Computed values

compound & symmetry & case & experiment & method & remark & volume per atom [Å³ per atom] \\
\hline
cubic perovskite rubidium lead iodide & - & - & - & DFT (PBE) & - & 52.1 \\
Sn2CuAgNi4 & P4/mmm, No. 123 & (100) biaxial strain, ε = -1% & - & SevenNet-l3i5 (machine-learned potential) & - & 14.0 \\
ordered In0.75Al0.25N & R-3m, No. 166 & - & - & MACE-MPA-0 (machine-learned potential) & - & 11.8 \\
ordered SbTe0.5Se0.5 & P3m1, No. 156 & (0001) biaxial strain, ε = +1% & - & PBE+D3(BJ) & - & 29.0 \\
NaPb3 & Pm-3m & - & volume 29.13 Å³/atom (diffraction) & DFT (PBEsol) & - & 28.4 \\
NbSnTiS6 & Cm, No. 8 & - & - & PBE+D3(BJ) & - & 19.8 \\
Na2CaSe2 & Ibam & - & - & PET-OMat-S+D3(BJ) (machine-learned potential) & - & 28.8 \\
SnPb3SeTe3 & P4/mmm, No. 123 & - & - & GFN1-xTB (tight binding) & - & 27.9 \\
CaSnS3 & R3m & - & - & DFT (PBE) & - & 23.2 \\
ordered MgSnSe1.5S0.5 & I4/mmm, No. 139 & at a pressure of 1 GPa & - & DFT (r2SCAN) & - & 23.2 \\
zinc telluride (ZnTe) & P6422, No. 181 & - & ZnTe (F-43m): volume 28.08 Å³/atom (diffraction) & DFT (PBEsol) & - & 25.1 \\
marcasite-type OsP2 & Pnnm & -1% uniaxial strain along [100] & unstrained OsP2 (Pnnm): volume 14.64 Å³/atom (diffraction) & DFT (PBEsol) & - & 14.5 \\
ordered Cd0.5Hg0.5Se & Cm, No. 8 & - & - & Stillinger-Weber (force field) & - & 27.9 \\
delta-molybdenum mononitride & P63mc, No. 186 & +1.5% uniaxial strain parallel to [0001] & unstrained MoN (P63mc): volume 10.01 Å³/atom (diffraction) & MACE-MPA-0 (machine-learned potential) & doubtful & 10.0 \\
tetragonal tungsten trioxide & P4/ncc, No. 130 & - & volume 13.74 Å³/atom (diffraction) & BLYP & - & 14.6 \\
Li4PbSe2I2 & P4/mmm & +3.6% uniaxial strain along [100] & - & DFT (PBE) & - & 28.7 \\
BaB6 & Pm-3m & - & volume 11.11 Å³/atom (diffraction) & LAK & - & 11.3 \\
rubidium hexafluoroarsenate (RbAsF6) & R-3, No. 148 & - & - & DFT (LDA) & - & 13.2 \\
Cr3VB3C & Amm2, No. 38 & (001) biaxial strain, ε = +0.8% & - & DFT (PBEsol) & - & 8.3 \\
cubic cobalt(II,III) oxide & - & (001) biaxial strain, ε = +4.5% & unstrained Co3O4 (Fd-3m): volume 9.37 Å³/atom (diffraction) & CHGNet 0.3.0 (machine-learned potential) & - & 9.8 \\
aluminum tantalate (AlTaO4) & I-4m2, No. 119 & - & AlTaO4 (C2/m): volume 11.73 Å³/atom (diffraction) & MACE-MPA-0 (machine-learned potential) & - & 11.8 \\
SnSi5C6 & P3m1 & +4.5% uniaxial strain along [0001] & - & MACE-MPA-0 (machine-learned potential) & - & 11.8 \\
ordered K0.5Li0.5NbO3 & R3, No. 146 & - & - & DFT (PBEsol) & - & 12.4 \\
AlIrTh & P-62m, No. 189 & - & - & MACE-MPA-0 (machine-learned potential) & - & 20.8 \\